DFT results

| Formula | Symmetry | System | Method | Theoretical band gap [eV] | experimental value |
|---|---|---|---|---|---|
| CdMg3Te4 | Pmm2 | - | AM05 | 2.0 | CdMg3Te4 (alloy, F-43m): band gap = 2.8 eV (film) |
| SrN3Br | P2_1/m | with the lattice vectors of SrN3Cl | DFT-HSE06 | 5.1 | - |
| Cd5ZnSSe5 | R3 | +1% biaxial strain in the (0001) plane, other dimensions held | HSE12s | 1.8 | - |
| Al5N2P2Sb | R3m | +2.25% uniaxial strain along [11-20], other dimensions held | DFT-HSE06 | 0.0 | - |